Crystal & Symmetry & Case & Theory & Remark & Result & measured \\
\hline
Ac$_4$Cu$_3$WO$_{12}$ & R$\bar{3}$c & - & r2SCAN+U & - & highest magnetic moment on any atom 0.63 μ_B; saturation magnetization 0.00 T; min(E$_{non}$-FM) − E$_{FM}$ -126 meV per magnetic atom & - \\
ZrWC$_2$ & R$\bar{3}$m & - & DFT (r2SCAN) & - & density 10.81 g/cm^3; formation energy with respect to competing phases 115 meV/atom; cohesive energy per atom 7.69 eV/atom; density of states at the Fermi level 0.27 per eV per atom & - \\
Mg$_4$Ru$_7$Ge$_6$ & Im$\bar{3}$m & - & DFT (r2SCAN) & - & net spin moment 0.3 μB per atom & - \\
sphalerite zinc(II) selenide & - & - & r2SCAN+rVV10 & - & formation energy per atom -0.8 eV/atom & formation enthalpy -159.1 kJ/mol (298 K) \\
BiIrSe(001) slab & Pbca & - & the study of a molecule's splitting in DFT (r2SCAN, on a path from the gas that only a learned potential relaxed) & on (001) & r2SCAN activation energy for H$_2$ dissociation from the gas phase 0 eV & - \\
Sr$_2$InSb$_2$F & P4$_2$/mcm & - & r2SCAN+rVV10 & - & density 5.17 g/cm^3; formation energy with respect to competing phases 120 meV/atom; cohesive energy per atom 3.79 eV/atom & - \\
Ra$_2$S(01$\bar{1}$1) slab & P$\bar{3}$m1 & - & r2SCAN+D4 & - & E$_{surf}$ 0.3 J/m² & - \\
Pb2Sb3O9Br & P-3 & - & HSE06+D3 & - & volume per atom 17 Å³/atom & - \\
rubidium tetraselenotungstate (Rb$_2$WSe$_4$) & Pnma & - & hybrid DFT (HSE06) & - & calculated smallest direct band-gap energy E$_g$,dir 2.14 eV; calculated SOC-corrected band gap 2.10 eV; density 4.47 g/cm^3; formation energy with respect to competing phases -39 meV/atom & - \\
SnSO4 & Pnma & - & r2SCAN+rVV10 & - & density 4.33 g/cm^3; formation energy with respect to competing phases 47 meV/atom; cohesive energy per atom 4.47 eV/atom & density 4.15 g/cm³ (experimental, not X-ray) \\
Ti$_3$MoSiB$_7$ & Cmcm & - & DFT (r2SCAN) & - & net spin moment 0.0 μB per atom & - \\
Sc$_5$CoGa$_2$ & Pbam & - & DFT (r2SCAN) & - & density 4.51 g/cm^3; formation energy with respect to competing phases 58 meV/atom; cohesive energy per atom 4.27 eV/atom; density of states at the Fermi level 0.44 per eV per atom & - \\
YAl$_3$S$_6$ & P4/ncc & - & DFT (r2SCAN) & - & net spin moment 0.0 μB per atom & - \\
Er$_5$Ni$_2$Ru$_4$Sn$_4$Si$_4$Te$_2$ & I4/mmm & - & DFT (r2SCAN) & - & density 8.72 g/cm^3; formation energy with respect to competing phases 27 meV/atom; density of states at the Fermi level 0.41 per eV per atom & - \\
Ga$_6$SnO$_{10}$F$_2$ & C2/m & - & rev-vdW-DF2 & - & volume per atom 12 Å³/atom & - \\
La5Nd3O12 & I213 & (100) surface & DFT (r2SCAN) & - & E$_{surf}$ 1.6 J/m² & - \\
LuY$_4$Co$_4$Al$_3$(011) slab & Pmc2$_1$ & - & DFT (r2SCAN) & - & E$_{surf}$ 1.3 J/m² & - \\
boron monoarsenide (BAs) & R3m & - & HSE06+D3 & - & formation energy per atom -0.1 eV/atom & - \\
CuBS$_2$ & I$\bar{4}$2d & - & r2SCAN+rVV10 & - & calculated bandgap 1.9 eV & band gap 3.61 eV (powder, UV-Vis diffuse reflectance) \\
CoPt$_2$(101) slab & I4/mmm & - & DFT (r2SCAN) & - & E$_{surf}$ 2.1 J/m² & - \\
TlBa$_2$NbO$_6$ & Fm$\bar{3}$m & - & DFT (r2SCAN) & - & density 7.39 g/cm^3; formation energy with respect to competing phases -24 meV/atom; cohesive energy per atom 5.54 eV/atom & - \\
Ba$_2$AgScO$_4$ & P4/mmm & - & DFT (r2SCAN) & - & density 5.71 g/cm^3; formation energy with respect to competing phases -12 meV/atom; cohesive energy per atom 5.49 eV/atom & - \\
Ti$_{14}$W$_4$B$_4$C$_{17}$(10$\bar{1}$0) slab & P$\bar{3}$m1 & - & DFT (r2SCAN) & perhaps lowered by a distortion & E$_{surf}$ 2.9 J/m² & - \\
Cs$_8$Cr$_3$TeO$_{16}$ & Pm & - & r2SCAN+U & - & formation energy per atom -2.0 eV/atom & - \\